In, (111) film, about 10 Å thick, with Pb for the outermost In by DFT (PBE) => calculated energy band gap 0.00 eV
MgZnO2 (P3m1), under +0.8% of biaxial strain in the (0001) plane by HSEsol => calculated width of the largest electronic gap close to EF 3.280 eV, calculated HOMO-LUMO energy gap ΔEHL 3.280 eV [experiment: Mg0.5Zn0.5O (alloy): band gap 4.5 eV (film, metastable solid solution)]
NiFe (P-6m2), (11-20) surface, 4.9 Å film by r2SCAN+rVV10 => net magnetic moment μ 1.90 Bohr magnetons per atom
r-BN (R3m), sheet, 1 layer by hybrid DFT (HSE06) => calculated energy band gap 5.64 eV [experiment: BN (R3m): optical gap 6.15 eV (film, 1 layer, 4 K, deep-UV reflectance contrast)]
TiAs (P63/mmc), neutral As vacancy (site 2 of 2), 32-atom cell by DFT (r2SCAN) => DOS within ~0.4 eV of EF 0.571 states/eV per atom
PdAl2, (111) thin film, about 14 Å thick, with Cd for the outermost Al by DFT (PBE) (remark: doubtful) => DOS within ~0.2 eV of EF 0.456 states/eV per atom
CrAl5 (P6322), Mn substituting for Cr, 1 in 6 by DFT (PBE) => unit-cell parameter a 4.826 angstrom, lattice parameter c 8.747 angstrom, average nearest-neighbor distance at the 12-coordinate dopant site 2.743 angstrom, relative change in volume per atom -0.244 %
Mg3MnTe4 (P-4m2, tetragonal), antimony at the manganese position, 1 in 4 by DFT (PBEsol) => total spin moment per cell 4 μB, highest spin magnetic moment among all atomic sites 4.514 μB
CaHBr (P4/nmm), sheet, 3 layers by PBE+D3 => ionization potential (IP) 6.78 eV
Hf3Zr2 (C2/m), (001) surface, 14.5 Å film by PET-OMat-S (machine-learned potential) => E_surf 1.84 J m⁻²
germanium (P-3m1, trigonal), gallium substitutional, 1 in 36 by DFT (PBEsol) => ΔE_sub 0.06 eV
(110)-oriented Ti2CuAl surface (Pmmm, orthorhombic), 4.6 Å film by DFT (r2SCAN) => E_surf 1.85 J m⁻²
Pt2GeSi (Pmn21) by DFT (r2SCAN) => DOS within ~0.2 eV of EF 0.224 states/eV per atom
(001)-oriented rocksalt scandium antimonide surface (Fm-3m, cubic), 11.8 Å film by DFT (PBE) => DOS within ~0.2 eV of EF 0.157 states/eV per atom
(001)-oriented Co2CuAl surface (C2/c, monoclinic), 4.1 Å film by DFT (PBEsol) => DOS within ~0.2 eV of EF 1.060 states/eV per atom, spin polarization near the Fermi level -44.01 %, highest spin magnetic moment among all atomic sites 1.414 μB
GeSi3C3Sn (P3m1, trigonal), neutral silicon vacancy (next to 4 C), 32-atom cell by GFN1-xTB (tight binding) => DOS within ~0.4 eV of EF 0.190 states/eV per atom